ordered In0.5Al0.5GaO3 (#8)
functional: r2SCAN
remark: doubtful
lattice constant b: 3.113 Å
length of lattice vector c: 6.631 Å
mean nearest-neighbour distance: 1.860 Å
shortest bond length from In to its first coordination sphere: 2.092 Å
largest In–ligand distance in the first coordination shell: 2.157 Å

LaLuF6 (#10)
functional: PBE
remark: doubtful
lattice constant b: 4.050 Å
length of lattice vector c: 7.008 Å
mean nearest-neighbour distance: 2.271 Å

AgInI2, 2D form, uniaxial ε = -0.8% along the shortest lattice translation
functional: PBE
remark: doubtful
lattice constant b: 9.336 Å
in-plane lateral strain: 0.202 %

Fe2CoPd (#65)
functional: PBEsol
remark: doubtful
lattice constant b: 7.188 Å

GeSi2O6 (#21), under 12 GPa pressure
functional: PBE
remark: doubtful
lattice constant b: 8.412 Å
length of lattice vector c: 5.748 Å

KScCd2F8 (#8), uniaxial [010] strain of +1.5%
functional: PBE
lattice constant b: 4.186 Å
length of lattice vector c: 6.560 Å
density: 3.271 g/cm3
mean nearest-neighbour distance: 2.105 Å
shortest bond length from Sc to its first coordination sphere: 1.925 Å
largest Sc–ligand distance in the first coordination shell: 2.106 Å

ordered Ba0.5Sr0.5TiO3 (#25), -0.5% isotropic strain within the (100) plane
functional: PBEsol
lattice constant b: 7.821 Å
length of lattice vector c: 3.961 Å

PtSn4 (#68), uniaxial [001] strain of -1.5%
functional: r2SCAN
lattice constant b: 11.53 Å
density: 9.361 g/cm3
mean nearest-neighbour distance: 2.802 Å
shortest bond length from Sn to its first coordination sphere: 2.802 Å
largest Sn–ligand distance in the first coordination shell: 2.805 Å
average Poisson strain: 0.462 %
measured: PtSn4 (orthorhombic PtSn4 type, Ccce): a = 6.421, b = 11.359, c = 6.377 Å (single crystal, 300 K, Ccca setting, single-crystal X-ray diffraction, on the paper's own axes)

Sb2O4Se (#12), under 6 GPa pressure
functional: PBEsol
remark: doubtful
lattice constant b: 7.642 Å
length of lattice vector c: 5.427 Å
mean nearest-neighbour distance: 1.997 Å
⟨d_NN⟩ (Sb site, 4-fold coordination): 1.917 Å

ScTeCl, sheet, -2% uniaxial strain along a shortest lattice vector
functional: r2SCAN
remark: doubtful
lattice constant b: 6.288 Å

ordered Zr0.25Ti0.75Si (#25)
functional: PBEsol
remark: doubtful
lattice constant b: 7.491 Å
length of lattice vector c: 4.435 Å
mean nearest-neighbour distance: 2.605 Å

AuBr (gold(I) bromide), 2D form
functional: PBE
remark: doubtful
lattice constant b: 6.254 Å
mean nearest-neighbour distance: 2.503 Å